First-principles data

Task: estimate the PET-OMat-S+D3(BJ) (machine-learned potential) result for C9H10P2 (space group P21, No. 4) (remark: doubtful: it relaxed to a cell whose proportions differ from the given one's by over 8%; without LO-TO splitting).
Answer: ω_max(Γ) 3156 cm^-1

In experiments on In0.4Ga0.6As (alloy, F-43m), the highest zone-centre phonon is 260 cm⁻¹ (far-infrared reflectivity).
Q: What does PET-OMat-S (machine-learned potential) give for the indium gallium arsenide In2Ga3As5 (space group Cm, No. 8) (remark: without LO-TO splitting)?
A: The ω_max(Γ) is 241 cm^-1.

Q: What does PET-MAD-S 1.6 (machine-learned potential) give for the francium nickel fluoride Fr2NiF6 (space group Fm-3m, No. 225) (remark: without LO-TO splitting)?
A: The ω_max(Γ) is 624 cm^-1.

Task: estimate the PET-MAD-S 1.6 (machine-learned potential) result for Cd2Hg2Se3Te (space group P3m1, No. 156) (remark: without LO-TO splitting).
Answer: ω_max(Γ) 186 cm^-1

Q: What does r2SCAN+D3(BJ) give for CBr4N2S3 (space group Pna21, No. 33) (at 3 GPa) (remark: without LO-TO splitting)?
A: The ω_max(Γ) is 1345 cm^-1.

Task: estimate the PBEsol result for TaMnNi2 intermetallic (space group P4/mmm, No. 123) (remark: without LO-TO splitting).
Answer: ω_max(Γ) 270 cm^-1

Q: What does MACE-MPA-0 (machine-learned potential) give for Fe3N (space group P-6m2) (remark: without LO-TO splitting)?
A: The ω_max(Γ) is 392 cm^-1.

In experiments on unstrained MgGeO3 (Pbca), the highest zone-centre phonon is 903 cm⁻¹ (powder, micro-Raman spectroscopy).
Q: What does r2SCAN give for MgGeO3 (space group Pbca) (-2.25% biaxial strain in the (001) plane) (remark: without LO-TO splitting)?
A: The ω_max(Γ) is 935 cm^-1.

Task: estimate the SevenNet-0 (machine-learned potential) result for FeCoNi5 intermetallic (space group Imm2, No. 44) (remark: without LO-TO splitting).
Answer: ω_max(Γ) 276 cm^-1

Task: estimate the MACE-MPA-0 (machine-learned potential) result for Zn7Se5Te2 (space group R3m) (remark: without LO-TO splitting).
Answer: ω_max(Γ) 220 cm^-1

Task: estimate the PET-OMAD-S (machine-learned potential) result for Hg3Zn5S6Te2 (space group P3m1) (remark: without LO-TO splitting).
Answer: ω_max(Γ) 327 cm^-1

Task: estimate the PBEsol result for GaAl2P3 (space group P3m1) (-1.6% uniaxial strain along [0001]) (remark: without LO-TO splitting).
Answer: ω_max(Γ) 450 cm^-1

Task: estimate the SevenNet-0 (machine-learned potential) result for the molybdenum vanadium nitride Mo2VN (space group P63/mmc, No. 194) (remark: without LO-TO splitting).
Answer: ω_max(Γ) 515 cm^-1

Task: estimate the MACE-MPA-0+D3(BJ) (machine-learned potential) result for the calcium zirconium titanium oxide Ca2ZrTiO6 (space group P4/mmm, No. 123) (remark: without LO-TO splitting).
Answer: ω_max(Γ) 834 cm^-1

Task: estimate the PBEsol result for MgHg2Te3 (space group P-3m1) (remark: without LO-TO splitting).
Answer: ω_max(Γ) 189 cm^-1

Task: estimate the rev-vdW-DF2 result for Ba2TlPCl2 (space group P-6m2, No. 187) (-1.5% uniaxial strain along [1-100]) (remark: without LO-TO splitting).
Answer: ω_max(Γ) 248 cm^-1

Q: What does PET-OMAD-S (machine-learned potential) give for Hg2Sn4Se5Te (space group P3m1, No. 156) (remark: without LO-TO splitting)?
A: The ω_max(Γ) is 138 cm^-1.

Task: estimate the PET-OMat-S (machine-learned potential) result for CoPtNi2 intermetallic (space group I-4m2, No. 119) (remark: without LO-TO splitting).
Answer: ω_max(Γ) 241 cm^-1

Q: What does SevenNet-l3i5+D3(BJ) (machine-learned potential) give for the sodium scandium tin oxide NaScSn2O6 (space group R3, No. 146) (remark: without LO-TO splitting)?
A: The ω_max(Γ) is 691 cm^-1.

Task: estimate the HSE06 result for PdNiSn intermetallic (space group P4/nmm, No. 129) (remark: without LO-TO splitting).
Answer: ω_max(Γ) 242 cm^-1

Task: estimate the MACE-MPA-0+D3(BJ) (machine-learned potential) result for the magnesium scandium tin oxide MgSc2SnO6 (space group P-3m1, No. 164) (remark: without LO-TO splitting).
Answer: ω_max(Γ) 830 cm^-1

Q: What does PET-OMat-S (machine-learned potential) give for wurtzite-stannite copper zinc germanium selenide (remark: without LO-TO splitting)?
A: The ω_max(Γ) is 255 cm^-1.

Q: What does PBEsol give for the titanium iron silicide TiFe2Si3 (space group Cmmm, No. 65) (remark: without LO-TO splitting)?
A: The ω_max(Γ) is 454 cm^-1.

Task: estimate the r2SCAN result for the magnesium zinc oxide MgZn2O3 (space group P3m1, No. 156) (+1.2% uniaxial strain along [11-20]) (remark: without LO-TO splitting).
Answer: ω_max(Γ) 628 cm^-1

Task: estimate the MACE-MPA-0 (machine-learned potential) result for V2CrCo9 intermetallic (space group P4/mmm, No. 123) (remark: without LO-TO splitting).
Answer: ω_max(Γ) 270 cm^-1

Q: What does PET-OMat-S (machine-learned potential) give for the strontium barium sulfide Sr4BaS5 (space group I4/mmm, No. 139) (remark: without LO-TO splitting)?
A: The ω_max(Γ) is 257 cm^-1.

Task: estimate the HSE06 result for ScYAsSb (space group R3m, No. 160) (remark: without LO-TO splitting).
Answer: ω_max(Γ) 248 cm^-1

Task: estimate the PET-OMat-S (machine-learned potential) result for IrCo2Cu2Al intermetallic (space group Imm2, No. 44) (remark: without LO-TO splitting).
Answer: ω_max(Γ) 346 cm^-1

Q: What does MACE-MPA-0 (machine-learned potential) give for the ruthenium cobalt nickel silicide RuCo2Ni2Si10 (space group R3m, No. 160) (remark: without LO-TO splitting)?
A: The ω_max(Γ) is 355 cm^-1.

Task: estimate the HSE06 result for BaZnAlGa2 intermetallic (space group Imm2, No. 44) (remark: without LO-TO splitting).
Answer: ω_max(Γ) 235 cm^-1

Task: estimate the PET-OMAD-S (machine-learned potential) result for InGa3P3Sb (space group P3m1, No. 156) (remark: without LO-TO splitting).
Answer: ω_max(Γ) 357 cm^-1

Q: What does HSE06+D3(BJ) give for C10H4N2S2 (space group P-1) (at 2 GPa) (remark: without LO-TO splitting)?
A: The ω_max(Γ) is 3258 cm^-1.